Computed values

At the BEEF-vdW level, As3Be4Cs in #123 shows a volume of 19.2 Å³/atom. At the rev-vdW-DF2 level, 2H-tungsten ditelluride (uniaxially strained by +1.5% along [11-20], zero transverse strain) shows an optical transition energy (median) of 3.221 eV, an energy relative to the unstrained structure of 2.232 meV/atom and a σ (uniaxial, tension positive) of 1.879 GPa. According to SevenNet-0 (machine-learned potential), GdNiSi in #109 has a bulk elastic modulus of 98 GPa. According to PET-OMAD-S (machine-learned potential), Al2AsInP2 in #44 (remark: without LO-TO splitting) has a highest optical phonon frequency at Γ of 412 cm-1. At the PBEsol level, Mo3V5 in #123 (+2.4% [001] uniaxial strain) shows a volume of 13.9 Å³/atom. At the vdW-DF2 level, Al7CoMoTa2 in #8 shows a ΔHf of -0.26 eV per atom. According to PBEsol, ordered Cs0.5K2.5P in #156 has a bulk elastic modulus of 15 GPa. At the r2SCAN+SOC level, C3In2Zr5 in #166 (remark: doubtful: it includes the strain energy of another functional's geometry) shows a ΔHf of -0.93 eV per atom. At the WC level, B1 cadmium telluride (+1.6% [001] uniaxial strain) shows an electronic DOS in a window of about ±0.2 eV centered on the Fermi energy of 0.492 states/eV per atom and a mean Fermi speed of 5.559 10⁵ m/s. At the HLE17 level, NaNbS2 in #187 (-2% isotropic strain within the (0001) plane) (remark: doubtful) shows a directionally averaged hole effective mass (harmonic mean) of 0.898 m₀. At the GLLB-SC level, Cl2FSn in #139 (under 6 GPa) shows an electron band mass of 0.27 m₀. At the WC level, CdCoMnSi in #99 shows a net magnetization of 0.63 Bohr magnetons per atom. According to MACE-MPA-0 (machine-learned potential), Hf7Te in #225 has a wavenumber of the lowest-lying optical phonon at the Brillouin zone centre (negative if imaginary) of -69.55 cm-1. According to r2SCAN0, kesterite-type CZTSe has a calculated Eg of 1.61 eV. Experimentally, Cu2ZnSnSe4 (I-4) has a band gap of 1.0 eV (direct). According to rev-vdW-DF2, ZrPt2Se4Te2 in Cm has a volume of 24.1 Å³/atom. At the MACE-MPA-0 (machine-learned potential) level, ordered In0.25Al0.75Sb0.75As0.25 in #156 shows a ΔHf of -0.18 eV per atom. According to r2SCAN, ordered Mg0.25Zn0.75Se in #215 has a ΔHf of -0.99 eV per atom. According to HSE06, GeHfRu in #187 (in the NbRuGe lattice) has a calculated Eg of 0.00 eV. At the rMS-RPBEl level, Al4Pt2TiW in #25 shows an electronic DOS in a window of about ±0.2 eV centered on the Fermi energy of 0.501 states/eV per atom. According to HSE06, wurtzite MgS in P63mc has a volume of 22.6 Å³/atom. In the lab, MgS (Fm-3m) shows a volume of 17.61 Å³/atom (diffraction). At the HSE06 level, PtY2Zn in #123 shows a bulk elastic modulus of 85 GPa. According to MACE-MPA-0+D3(BJ) (machine-learned potential), trigonal selenium in #152 (+3% [11-20] uniaxial strain) has an energy relative to the unstrained structure of 0.992 meV/atom and a σ (uniaxial, tension positive) of 0.367 GPa. According to PBEsol, CrHfF6 in I4/mmm has a directionally averaged hole effective mass (harmonic mean) of 2.127 m₀, a maximum site-projected spin moment of 3.692 μ_B, an E_MAE (easy axis > 0) of 0.123 meV/atom, a volumetric magnetocrystalline anisotropy Kmc (positive for easy axis, negative for easy plane) of 1.164 MJ/m³ and an orbital magnetic moment of the most magnetic element of -0.065 μ_B. At the PET-OMat-S (machine-learned potential) level, VMoB2 in Amm2 (remark: without LO-TO splitting) shows a highest optical phonon frequency at Γ of 708 cm-1. At the PET-OMat-S (machine-learned potential) level, Ge7MnSeTe7 in #8 shows a bulk elastic modulus of 31 GPa. At the HSE06 level, F6GeTe in #148 (under 5 GPa) shows a calculated Eg of 3.16 eV. According to r2SCAN, PSr in #194 (atoms initially in the NiAs-type arrangement) has a ΔHf of -0.74 eV per atom. At the PBEsol level, PuGe2 in C2/c (+0.75% uniaxial strain along [001]) shows a net magnetization of 0.00 Bohr magnetons per atom. At the PBEsol level, Cd2PbSe2Te in #156 shows a bulk elastic modulus of 60 GPa. At the PBEsol level, HfN2SiV4 in #187 shows a wavenumber of the lowest-lying optical phonon at the Brillouin zone centre (negative if imaginary) of 57.47 cm-1. At the r2SCAN+D3(BJ) level, Al2CdGeO6 in #164 (in the ZnAl2GeO6 lattice) shows a reflectivity at 589 nm of 9.040 %, an index of refraction at 589 nm of 1.859, an extinction coefficient at 589 nm of 0.030, an index of refraction at 193 nm of 2.081 and an extinction coefficient at 193 nm of 0.400. According to r2SCAN+D3(BJ), C12H12Br2Cl2CuN2 in #2 (+1.5% isotropic strain within the (001) plane) has a net magnetization of 0.03 Bohr magnetons per atom.